DFT results

DFT-r2SCAN predicts that tetragonal Y$_2$Mg$_2$Ru (I4/mmm) has a formation energy from the elements of -0.2 eV atom⁻¹.

r2SCAN+D4, averaged at 300 K gives WMo2Te6 (P-6m2) an average effective mass of holes of 1.04 m_0.

r2SCAN+rVV10 predicts that tetragonal CuMgAsSe$_4$ (I$\bar{4}$) has a D$_{calc}$ of 4.77 g/cm3, an energy relative to competing phases of 92 meV atom⁻¹ and an atomization energy per atom of 3.27 eV atom⁻¹.

DFT-r2SCAN predicts that rock-salt ZrS (Fm$\bar{3}$m) (no spin) has an average volume per atom of 18 Å³/atom. In the lab, ZrS (P4/nmm) shows a volume of 19.88 Å³/atom (diffraction).

DFT-HSE06 gives BaPbSn2O6 (R3) a formation energy from the elements of -1.8 eV atom⁻¹.

DFT-r2SCAN gives trigonal LaLuCd$_2$In$_2$ (P3m1) a formation energy from the elements of -0.5 eV atom⁻¹.

DFT (LDA) gives cubic Pd$_3$Ga (Pm$\bar{3}$m) an average volume per atom of 14 Å³/atom.

DFT-r2SCAN predicts that tetragonal TiTaAl$_6$ (P4/mmm) has a magnetic moment per atom of 0.0 Bohr magnetons per atom.

DFT-PBE gives hexagonal Fe$_3$GeTe$_2$ (P6$_3$/mmc) a magnetic moment per atom of 1.1 Bohr magnetons per atom. In the lab, it shows a saturation moment per atom of 0.7391 μB (2 K, vibrating-sample magnetometry).

DFT-PBEsol gives C14 Laves phase ThTc$_2$ a clean-limit coherence length of 120 nm, an electron–phonon coupling constant times mean square phonon energy of 131 meV², a superconducting gap variation over the Fermi surface of 33 %, a London magnetic penetration depth of the defect-free crystal of 69 nm and an ω$_{log}$ of 8.7 meV.

DFT-r2SCAN predicts that orthorhombic YNiPb (Pnma) has an average volume per atom of 21 Å³/atom.

DFT-r2SCAN gives Mg2Rh5ZnB2 (P4/mbm) a magnetic moment per atom of 0.0 Bohr magnetons per atom.

DFT-r2SCAN predicts that CaMnPtGe2 (P4/nmm) has a D$_{calc}$ of 7.56 g/cm3, an energy relative to competing phases of 25 meV atom⁻¹, an atomization energy per atom of 4.42 eV atom⁻¹ and a N(E$_F$) of 0.36 per eV per atom.

DFT-r2SCAN gives CsAuS (Cmcm) an average volume per atom of 34 Å³/atom.

PBEsol, harmonic gives Cs2CeF6 (Fm-3m) (element: Cs) a lowest zone-centre optic phonon wavenumber calculated with PBEsol (negative when imaginary) of -57 1/cm, a highest zone-centre vibrational frequency in PBEsol neglecting LO–TO splitting of 512 1/cm, a PBEsol frequency of the softest cell-doubling mode (negative values denote imaginary modes) of -53 1/cm, a PBEsol minimum phonon frequency ω$_{min}$ (negative if imaginary, otherwise set to 0) of -57 1/cm and a maximum phonon frequency (PBEsol) of 512 1/cm.

DFT-r2SCAN predicts that delafossite YCuO$_2$ (R$\bar{3}$m) has an electronic part of the relative permittivity at the r²SCAN level of 4.63.

DFT-r2SCAN gives tetragonal ordered Hf$_{0.75}$Ti$_{0.25}$O$_2$ (I$\bar{4}$2m) a static dielectric constant κ of 43.

r2SCAN+rVV10 predicts that orthorhombic BeThN$_2$ (Cmc2$_1$) has a static dielectric constant κ of 21.

DFT-r2SCAN gives hexagonal ordered Cs$_{0.5}$Na$_{0.5}$AcO$_2$ (P6$_3$/mmc) a formation energy from the elements of -2.7 eV atom⁻¹.

r2SCAN+rVV10 predicts that monoclinic Tl$_2$ZrCl$_6$ (P2$_1$/c) has a D$_{calc}$ of 4.80 g/cm3, an energy relative to competing phases of -83 meV atom⁻¹ and an atomization energy per atom of 3.89 eV atom⁻¹. Experiment gives Tl2ZrCl6 (Fm-3m) a density of 4.65 g/cm³.

DFT-r2SCAN gives A15 Nb$_3$Sn a magnetic moment per atom of 0.0 Bohr magnetons per atom.

r2SCAN+rVV10 gives TlLuTe2 (R-3m) a static dielectric constant κ of 20.

DFT-r2SCAN predicts that Cs2TeSe2 (Imm2) has an ε$_{inf}$ of 6.04.

DFT-r2SCAN gives tetragonal NaScSn (P4/nmm) a D$_{calc}$ of 3.38 g/cm3, an energy relative to competing phases of 130 meV atom⁻¹ and an atomization energy per atom of 3.17 eV atom⁻¹.

DFT-r2SCAN predicts that cubic K$_2$ZrTeO$_6$ (Fm$\bar{3}$m) has a magnetic moment per atom of 0.0 Bohr magnetons per atom.

PBE0 gives rhombohedral B$_3$AsP$_2$ (R3m) a formation energy from the elements of -0.3 eV atom⁻¹.

DFT-r2SCAN predicts that L21 Cu$_2$ZrAl has a computed bandgap energy of 0.0 eV.

DFT-HSE06 predicts that monoclinic Bi$_3$SICl$_2$ (C2/m) has a computed minimum direct band gap of 0.95 eV.

DFT-r2SCAN predicts that hexagonal CaCuSb (P$\bar{6}$2m) has an average volume per atom of 22 Å³/atom. When CaCuSb (P63/mmc) is measured, the volume is 23.29 Å³/atom (diffraction).

DFT-r2SCAN gives ThB2C (Pmma) a magnetic moment per atom of 0.0 Bohr magnetons per atom.

DFT-r2SCAN gives ScHI2 (R3m) (temperature: 300, carriers: holes, doping: 19) an ε$_∞$ (AMSET input) of 6.2.

DFT-r2SCAN predicts that tetragonal CdIn (P4/mmm) has a computed bandgap energy of 0.0 eV.